Task: estimate the SevenNet-0 (machine-learned potential) result for Ca3AsFBr2 (P4/mmm).
Answer: bulk modulus 38 GPa

Task: estimate the HSE06+D3(BJ) result for W3MoS3Se5 (P3m1).
Answer: lowest zone-center optical phonon frequency (negative if imaginary) 22.95 1/cm

Q: What does PBEsol give for Ba2MgS3 (P-3m1)?
A: The ΔEf is -1.82 eV per atom.

Q: What does PBEsol give for Ga4Al2N4SbP (Cm) (+3% biaxial strain parallel to (100))?
A: The atomic volume is 15.1 Å³/atom.

Task: estimate the HSE06+D3(BJ) result for Ga4Se3S (Cm).
Answer: atomic volume 22.9 Å³/atom

Q: What does GFN1-xTB (tight binding) give for GeSi2 (Imma) (-2% biaxial strain parallel to (001))?
A: The atomic volume is 22.2 Å³/atom.

Task: estimate the BEEF-vdW result for CuAu-ordered CuInS2 (+3% equibiaxial strain in (100), other strain components zero) (remark: without LO-TO splitting).
Answer: maximum zone-center phonon frequency (no LO-TO splitting) 257 1/cm
In the lab, unstrained CuInS2 (I-42d) shows a highest zone-centre phonon of 328 cm⁻¹ (infrared spectroscopy).

Q: What does PBEsol give for Ba2SSe (R-3m)?
A: The theoretical lowest direct bandgap is 2.026 eV.

Q: What does rSCAN give for Ti5Rh (P4/mmm) (remark: doubtful: it includes the strain energy of another functional's geometry)?
A: The ΔEf is -0.28 eV per atom.

Task: estimate the r²SCAN result for SrLi2SiTe4 (I-42m) (remark: without LO-TO splitting).
Answer: maximum zone-center phonon frequency (no LO-TO splitting) 356 1/cm

Q: What does HSE06 give for Lu2AsBi (R-3m)?
A: The bulk modulus is 70 GPa.

Q: What does HSE06 give for CuGa2AsS2 (I-4m2)?
A: The theoretical band-gap energy is 1.14 eV.